DFT results

We ran r2SCAN and r2SCAN+rVV10 on DyKS2 (R-3m, #166) and found that its ε_s is 11.0.
When conduction-band electrons in Cs2CdSe2O6 (R-3m, #166) is calculated with r2SCAN+SOC, the maximum S²σ/τ at 300 K is 4.6 ×10¹⁰ W/(m K² s), the maximum S²σ/τ at 600 K is 11 ×10¹⁰ W/(m K² s) and the maximum S²σ/τ at 900 K is 15 ×10¹⁰ W/(m K² s).
We ran r2SCAN+SOC on Pt2SeS3 (C2/m) (remark: The undoped crystal's own electrons and holes change the coefficient by 10 μV/K or more up to 10¹⁹ per cm³ at 900 K, and the second set's often at heavier doping and lower temperature too. Those values, of which some even have their sign reversed, hang on the gap, and on giving electrons and holes the same relaxation time. r2SCAN usually makes a gap too narrow. HSE06 gives these bands a gap of 1.45 eV) and found that its intrinsic carrier concentration n_i at T = 600 K is 2.6e+16 per cm³ and its intrinsic carrier concentration n_i at T = 900 K is 1.2e+18 per cm³.
We ran r2SCAN+rVV10 on IrSbS4 (C2/m, #12) (calculated at 300 K) and found that its median group velocity of heat-carrying phonons along the direction of lowest thermal conductivity is 1.1 km s⁻¹ and its median relaxation time of heat-carrying phonons along the lowest-κ direction is 100 ps.
When SnGa4Sb2Se (I-42m, #121) is calculated with r2SCAN+rVV10, the average self-force constant of Ga is 123 N/m, the average self-force constant of Sn is 155 N/m, the average self-force constant of Sb is 156 N/m and the average self-force constant of Se is 104 N/m.
We ran r²SCAN on Bi2RuNiZr2 (I-42d, #122) (calculated at 600 K) and found that its lattice thermal conductivity along the a axis within a single 100 nm grain is 3.5 W/m·K, its intragranular κ_lat along the b axis (grain size 100 nm) is 3.5 W/m·K and its lattice thermal conductivity along the c axis within a single 100 nm grain is 3.3 W/m·K.
When MoCa2N3 (P-1, #2) (calculated at 300 K) is calculated with r²SCAN, the 50% quantile of the κ_L-weighted phonon frequency distribution for a 100 nm grain size is 82 1/cm and the 90% quantile of the κ_L-weighted phonon frequency distribution for a 100 nm grain size is 280 1/cm.
We ran r²SCAN on Ta4N5 (I4/m, #87) and found that its rms atomic displacement of tantalum per Cartesian direction at 298 K is 0.054 angstrom and its rms atomic displacement of nitrogen per Cartesian direction at 298 K is 0.061 angstrom.
When SnMgDy (I4/mmm, #139) is calculated with r²SCAN, the ρ(300 K) is 25.0 μΩ cm.
When LaB2O4Cl (P-1, #2) is calculated with r²SCAN, the square root of the a-axis mean-square displacement of O at 298 K is 0.078 angstrom, the √⟨u_b²⟩ of O at 298 K is 0.077 angstrom, the root-mean-square displacement of oxygen along the c axis at 298 K is 0.128 angstrom, the square root of the a-axis mean-square displacement of Cl at 298 K is 0.141 angstrom, the √⟨u_b²⟩ of Cl at 298 K is 0.109 angstrom and the root-mean-square displacement of chlorine along the c axis at 298 K is 0.099 angstrom.
We ran r²SCAN on the inner-shell 3d electrons of Sn atoms in thoreaulite (Ta2SnO6) (reference: white tin, in space group 141) and found that its electron binding energy with the valence band edge E_v taken as zero is 485.19 eV, its core-electron binding energy shift (ΔCEBE) is 0.29 eV, its initial-state contribution to the binding energy shift is -1.42 eV and its core-level shift due to final-state effects is 1.70 eV.
When NdP3O9 (C2221) is calculated with r²SCAN, the highest longitudinal-optic (LO) polar mode frequency is 1365 1/cm.
When holes in the valence band of Zn2CaSb2 (P-3m1, #164) is calculated with HSE06+SOC, the S at carrier concentration 1e+18 cm⁻³ and T = 300 K is 340 μV K⁻¹, the S at carrier concentration 1e+19 cm⁻³ and T = 300 K is 178 μV K⁻¹ and the S at carrier concentration 1e+20 cm⁻³ and T = 300 K is 53 μV K⁻¹.
We ran r²SCAN on β-elemental tantalum (P42/mnm, #136) and found that its α_V/3 at 300 K is 5.3 ×10⁻⁶ K⁻¹, its mean α_L (300–1000 K) is 5.5 ×10⁻⁶ K⁻¹, its α_L (full QHA, 300 K) is 5.5 ×10⁻⁶ K⁻¹, its Gruneisen constant at 300 K is 1.48, its (∂P/∂T)_V at 300 K is 3.3 MPa/K and its ΔV_ZP/V_static is 0.15 % of volume. Experiment gives Ta (Im-3m) a linear thermal expansion coefficient of 6.5 10⁻⁶/K (300 K, experiment column) and a Grüneisen parameter of 1.75 (293 K, from expansion).
When holes in the valence band of ordered Hg0.5Zn0.5Te (Pmn21, #31) is calculated with HSE06+SOC, the S at carrier concentration 1e+18 cm⁻³ and T = 900 K is 474 μV K⁻¹, the S at carrier concentration 1e+19 cm⁻³ and T = 900 K is 368 μV K⁻¹, the S at carrier concentration 1e+20 cm⁻³ and T = 900 K is 198 μV K⁻¹ and the S at carrier concentration 1e+21 cm⁻³ and T = 900 K is 74 μV K⁻¹.
We ran r2SCAN+U on NiP2O6 (C2/c) (at 600 K) and found that its median phonon group velocity (heat-carrying modes, κ_max direction) is 3.1 km s⁻¹ and its τ_median of heat carriers along the axis of largest κ is 0.89 ps.